Sn4Si3C in Pm
functional: GFN1-xTB (tight binding)
G_VRH: 39.02 GPa
modulus of elasticity (Hill average): 105.0 GPa

monoclinic N4PSc5 in C2/m, -1% uniaxial strain along [010]
functional: PET-OMAD-S (machine-learned potential)
average volume per atom: 12.5 Å^3/atom

zinc indium sulfide, 2D sheet, -2.4% biaxial strain in its plane
functional: PET-MAD-S 1.6 (machine-learned potential)
strain energy E_s: 13.80 meV/atom
average in-plane stress (tensile positive): -5.172 N/m

bismuth tellurochloride, 2D sheet
functional: HSE06 hybrid DFT
conduction band minimum below the vacuum level: 3.95 eV

orthorhombic barium strontium zirconium oxide (BaSrZr2O6) in Amm2, +3% biaxial strain in the (100) plane, other dimensions held
functional: optB88-vdW
calculated band gap: 3.29 eV

orthorhombic BrSbSr in Fmmm
functional: SevenNet-0 (machine-learned potential)
average volume per atom: 34.6 Å^3/atom

SrCa2Cu3O6 in Cmmm
functional: r2SCAN meta-GGA
DOS within ~0.4 eV of E_F: 0.177 states/eV per atom

wurtzite zinc sulfide
functional: PET-MAD-S 1.6 (machine-learned potential)
lowest ω_opt(Γ) (< 0 if imaginary): 69.06 cm⁻¹

orthorhombic copper indium gallium oxide (Cu2InGaO4) in Imm2
functional: SCAN
remark: doubtful: it includes the strain energy of another functional's geometry
formation energy from the elements: -1.42 eV atom⁻¹

Ga3YN4 in Amm2
functional: DFT (PBE)
remark: doubtful: it includes the strain energy of another functional's geometry
formation energy from the elements: -0.59 eV atom⁻¹

Ba in Im-3m
functional: DFT (PBEsol)
DOS within ~0.4 eV of E_F: 1.411 states/eV per atom
G_VRH: 6.34 GPa
modulus of elasticity (Hill average): 15.48 GPa
stiffness matrix element C11: 12.80 GPa
stiffness matrix element C12: 7.52 GPa
stiffness matrix element C44: 11.23 GPa
measured: shear modulus = 4.9 GPa (bcc), Young's modulus = 12.65 GPa (bcc), C11 = 12.6 GPa (single crystal), C12 = 8 GPa (single crystal), C44 = 9.5 GPa (single crystal)

InGa2Al3N6 in P3m1
functional: HSE06@PBE
calculated direct gap E_g,dir: 2.358 eV

rhombohedral scandium gallium nitride (ScGaN2) in R-3m
functional: GW (G0W0@PBE)
calculated band gap: 2.61 eV

ZrTaSe4 in P-3m1, on the lattice of ZrPtSe4
functional: DFT-LDA
calculated band gap: 0.00 eV

tetragonal europium lanthanum telluride (EuLa2Te4) in I-42d
functional: PBE+U
lattice parameter a: 9.758 Å
c-axis length: 9.751 Å

trigonal Pt4S3Se5 in P3m1, -2.4% biaxial strain in the (0001) plane
functional: rev-vdW-DF2
DOS within ~0.4 eV of E_F: 0.192 states/eV per atom
strain energy E_s: 11.44 meV/atom
average in-plane stress (tensile positive): -3.847 GPa

cubic In-Au compound In3Au in Fm-3m
functional: PET-OMat-S (machine-learned potential)
average volume per atom: 25.1 Å^3/atom

HfZrGe2O8 in I-4m2
functional: DFT-LDA
directionally averaged hole effective mass (harmonic mean): 2.250 m₀

tetragonal lanthanum arsenate in I41/amd, at 4 GPa
functional: PET-OMat-S+D3(BJ) (machine-learned potential)
remark: without LO-TO splitting
ω_max(Γ): 851 cm⁻¹

monoclinic Lu-Zr-Pt-Au compound LuZrPtAu3 in Cm
functional: DFT (PBEsol)
DOS at E_F: 0.364 states/eV per atom

trigonal MoSeTe in P3m1
functional: PBE0@PBE
calculated direct gap E_g,dir: 1.928 eV

rhombohedral strontium lanthanum ruthenium oxide (Sr2LaRuO6) in R-3, -3% biaxial strain in the (11-20) plane
functional: PBE0@PBE
net magnetic moment μ: 0.30 μB/atom

tetragonal rhenium nitride tetrachloride in I4, +1.6% uniaxial strain along [001]
functional: r2SCAN+rVV10
lattice parameter a: 8.149 Å
c-axis length: 4.079 Å
mass per unit volume: 4.194 g/cm3
average nearest-neighbor distance: 2.086 Å
shortest bond length from Re to its first coordination sphere: 1.674 Å
longest Re–X distance (X = first-shell neighbor): 1.674 Å
measured: unstrained ReNCl4 (I4): a = 8.267, c = 4.051 Å (crystal structure determination)

Al6P4SbAs in Pm
functional: GFN1-xTB (tight binding)
G_VRH: 31.16 GPa
modulus of elasticity (Hill average): 81.12 GPa